Computed values

MgGeN2 (R-3m) by revTPSS → CBM effective mass 0.17 m_e
ordered Ge0.25Si0.75 (R3m) by PBEsol → lattice constant a 3.888 Å, unit-cell edge length c 19.04 Å, calculated density 3.136 g/cc, average nearest-neighbor distance 2.366 Å, distance from silicon to the closest atom in its first coordination shell 2.352 Å, maximum first-shell Si–neighbour separation r_max 2.409 Å
tetragonal titanium(II) hydride by vdW-DF2 → min. optical phonon freq. at Γ (imag. as negative) 987.5 cm^-1
ordered ScGa0.5Al0.5O3 (P-6m2), uniaxial [11-20] strain of -2.4% by PBEsol → unit-cell edge length c 11.70 Å, calculated density 4.445 g/cc, average nearest-neighbor distance 1.934 Å, distance from aluminum to the closest atom in its first coordination shell 1.860 Å, maximum first-shell Al–neighbour separation r_max 1.874 Å, average transverse strain 0.796 %
Ge2Y2Te5 (P-3m1) by LDA → average volume per atom 29 Å³/atom
Sr2ZrSnO6 (Amm2) by PBEsol → calculated density 5.794 g/cc, average nearest-neighbor distance 2.189 Å, lattice constant a 8.155 Å, b-axis length 5.813 Å, unit-cell edge length c 5.817 Å, average distance from the Sn site to its 4 nearest neighbors 2.033 Å
Cs2PbSnBr6 (P4/mmm), -1.2% biaxial strain in the (110) plane by GLLB-SC → theoretical minimum direct band gap 1.900 eV
Sr2OSe (R-3m), in the Sr2OTe lattice by GW (G0W0@PBE) → theoretical minimum direct band gap 3.015 eV
geikielite (magnesium titanium trioxide), (0001)-plane biaxial strain: -2% by PBE (remark: doubtful) → CBM effective mass 4.07 m_e
Zr2S3Se (P3m1) by LDA → directional harmonic mean hole mass ⟨1/mh*⟩⁻¹ 0.286 m_e
wurtzite aluminium arsenide by PET-OMat-S (machine-learned potential) → average volume per atom 24 Å³/atom [measured: AlAs (F-43m): volume = 22.67 Å³/atom (diffraction)]
TiTaSi4 (F222), (010)-plane biaxial strain: +2% by r²SCAN → lattice constant a 4.883 Å, b-axis length 8.254 Å, unit-cell edge length c 8.760 Å, calculated density 6.418 g/cc, average nearest-neighbor distance 2.574 Å, distance from silicon to the closest atom in its first coordination shell 2.538 Å
Ag4CTe6O (P-62m) by PBE → average volume per atom 25 Å³/atom
InB5N6 (Amm2) by GFN1-xTB (tight binding) (remark: doubtful: it relaxed to a cell whose proportions differ from the given one's by over 8%) → CBM effective mass 0.47 m_e
ordered InTe0.5Se0.5 (Cm) by PBE+D3(BJ) (remark: doubtful: the gap is so narrow that the bands may be inverted) → CBM effective mass 0.06 m_e
NaSrP (P-62m) by PET-MAD-S 1.6 (machine-learned potential) → average volume per atom 25 Å³/atom